{"compound": "In2 Sb2 Se1 Te5", "space_group": "R3m, #160", "method": "optB88-vdW", "remark": "doubtful: it includes the strain energy of another functional's geometry", "formation energy from the elements [eV atom⁻¹]": -0.21}
{"compound": "hexagonal close-packed lanthanum", "system": "+1.6% (0001) biaxial strain, out-of-plane dimension fixed", "method": "PET-OMat-S (machine-learned potential)", "energy relative to the unstrained structure [meV atom⁻¹]": 2.701, "half-trace of the in-plane stress tensor (compression negative) [GPa]": 0.700}
{"compound": "Fe6 Ru1", "space_group": "C2/m, #12", "method": "r²SCAN", "remark": "doubtful: it includes the strain energy of another functional's geometry", "formation energy from the elements [eV atom⁻¹]": 0.06}
{"compound": "Co3 Ge4 Ho3", "space_group": "I-43d, #220", "method": "GGA-PBE", "atomic volume [A^3/atom]": 18.3}
{"compound": "KCuH2O2", "space_group": "Pm", "method": "GGA-PBEsol", "mean bond length between the Cu site and its 9 nearest neighbours [Å]": 2.252}
{"compound": "α-molybdenum disilicide", "method": "r²SCAN", "polycrystalline shear wave velocity [km/s]": 5.578, "θD from the mean sound velocity [K]": 768.8, "expt.": "Debye temperature = 759 K (single crystal, from elastic constants, from pulse-echo elastic constants at room temperature)"}
{"compound": "ScGaN2", "space_group": "R-3m", "method": "PET-MAD-S 1.6+D3(BJ) (machine-learned potential)", "lowest Γ-point phonon frequency excluding acoustic modes (imaginary reported as negative) [cm-1]": 149.4}
{"compound": "RbNa2V3O9", "space_group": "P-1", "method": "PBE+U", "lattice parameter a [Å]": 7.072, "cell parameter along the b axis [Å]": 7.304, "unit-cell parameter c [Å]": 10.20}